{"compound": "C6H9FO4", "space_group": "P212121", "system": "at a pressure of 2 GPa", "method": "r2SCAN+D3(BJ)", "b lattice parameter [Å]": 7.925, "unit-cell edge length c [Å]": 11.06, "calculated density [g cm⁻³]": 1.754, "avg. NN distance rNN [Å]": 1.126, "shortest H nearest-neighbour distance [Å]": 0.982, "longest H bond length in the first coordination shell [Å]": 1.093, "measured": "C6H9FO4 (P212121): a = 7.357, b = 8.286, c = 11.789 Å (150 K, diffraction, on the paper's own axes)"}
{"compound": "C6H8N2O2", "space_group": "P21/c", "method": "r2SCAN+D3(BJ)", "b lattice parameter [Å]": 8.885, "unit-cell edge length c [Å]": 8.806, "calculated density [g cm⁻³]": 1.531, "avg. NN distance rNN [Å]": 1.163, "conventional unit cell angle β [degrees]": 101.8, "shortest C nearest-neighbour distance [Å]": 1.082, "measured": "a = 3.997, b = 8.918, c = 8.925 Å (single crystal, 173 K, single-crystal X-ray diffraction, on the paper's own axes)"}
{"compound": "C34H42N6NiS4", "space_group": "P-1", "system": "at a pressure of 0.5 GPa", "method": "r2SCAN+D3(BJ)", "b lattice parameter [Å]": 8.139, "calculated density [g cm⁻³]": 1.439, "avg. NN distance rNN [Å]": 1.164, "shortest Ni nearest-neighbour distance [Å]": 2.135, "longest Ni bond length in the first coordination shell [Å]": 2.155, "ΔV/V [%]": -4.731}
{"compound": "Cd2CoC10N4O8H14Cl4", "space_group": "P-1", "method": "HSE06", "remark": "doubtful: two programs disagree under PBEsol", "b lattice parameter [Å]": 8.306}